crystal & theory & volume per atom [Å3/atom] & experiment \\
\hline
CaF2-type nickel disilicide & LDA & 12.7 & volume = 13.17 Å³/atom (diffraction) \\